triclinic C7H3ClN2O2 [P-1] (at 4.5 gigapascals) was studied in rVV10 (remark: doubtful: the cell isn't fully relaxed), where its volume equals 10.1 Å³/atom. As measured, C7H3ClN2O2 (P-1) at ambient pressure has a volume of 12.91 Å³/atom (294 K, diffraction).

Within PET-OMat-S+D3(BJ) (machine-learned potential), monoclinic C6H6S6 [P2_1/c] is found to have a volume of 12.9 Å³/atom. When C6H6S6 (P21/c) is measured, the volume is 13.81 Å³/atom (293 K, diffraction).

C26H26S2 [P-1] (at 3 GPa) was studied in rVV10 (remark: doubtful: the cell isn't fully relaxed), where its volume equals 7.8 Å³/atom. As measured, C26H26S2 (P-1) at ambient pressure has a volume of 9.44 Å³/atom (120 K, diffraction).

Within PET-OMat-S (machine-learned potential), orthorhombic Sr4Pt3P (strontium platinum phosphide) [Pmm2] is found to have a volume of 27.3 Å³/atom.

Within DFT (LDA), PbCd2Se2Te [P3m1] is found to have a volume of 24.7 Å³/atom.

Within DFT-PBEsol, AuCuIn2Bi4 [P3m1] is found to have a volume of 26.8 Å³/atom.

CsRbI2O6 [Pm] was studied in MACE-MPA-0+D3(BJ) (machine-learned potential), where its volume equals 19.9 Å³/atom.

tetragonal intermetallic Au4Zn2Al [I4/mmm] (+1.6% (001) biaxial strain) was studied in DFT-r2SCAN, where its volume equals 17.1 Å³/atom.

Within PET-OMat-S (machine-learned potential), orthorhombic intermetallic V2MoSn [Ama2] (+0.75% (010) biaxial strain) is found to have a volume of 15.8 Å³/atom.

Within SevenNet-0 (machine-learned potential), ScPt2Ga7 [I4/mmm] (+1.2% biaxial strain in the (110) plane) is found to have a volume of 17.9 Å³/atom.

orthorhombic Cd3MgS3Se [Pmm2] was studied in MACE-MPA-0 (machine-learned potential), where its volume equals 20.9 Å³/atom.

Ti2FeCo2 [Immm] (+2% uniaxial strain along [001]) was studied in DFT-PBEsol, where its volume equals 12.8 Å³/atom.

IrNi3Au6Al2 [P3m1] was studied in DFT-r2SCAN, where its volume equals 15.9 Å³/atom.

orthorhombic ordered ZrTe0.5Se0.5 [Amm2] was studied in DFT-r2SCAN, where its volume equals 22.0 Å³/atom.

Within DFT-r2SCAN, tetragonal RbKCdO2 (rubidium potassium cadmium oxide) [I4mm] (-1.5% (001) biaxial strain) is found to have a volume of 22.5 Å³/atom.

cubic intermetallic Hf3Rh [Pm-3n] was studied in DFT-r2SCAN, where its volume equals 19.2 Å³/atom.

A15 CoV3 (-2% [001] uniaxial strain) was studied in DFT-r2SCAN, where its volume equals 12.2 Å³/atom.

PtNbMoS6 [P3m1] was studied in rev-vdW-DF2, where its volume equals 18.6 Å³/atom.

Z phase (CrNNb) (-0.8% (100) biaxial strain) was studied in DFT-r2SCAN, where its volume equals 11.0 Å³/atom. When unstrained CrNNb (P4/nmm) is measured, the volume is 11.36 Å³/atom (diffraction).

triclinic C18H12P4 [P-1] (at 3 gigapascals) was studied in rVV10 (remark: doubtful: the cell isn't fully relaxed), where its volume equals 10.5 Å³/atom.

monoclinic Nb2Re2S7Te [Pm] (+1% [010] uniaxial strain) was studied in MACE-MPA-0+D3(BJ) (machine-learned potential), where its volume equals 18.9 Å³/atom.

Within DFT-HSE06, BeTe [F-43m] (+0.8% biaxial strain in the (111) plane) is found to have a volume of 22.6 Å³/atom.

tetragonal ordered Al0.2Sc0.8N [I4/m] was studied in DFT-PBEsol, where its volume equals 10.7 Å³/atom.

Within rev-vdW-DF2, InB7P6As2 [P3m1] is found to have a volume of 13.8 Å³/atom.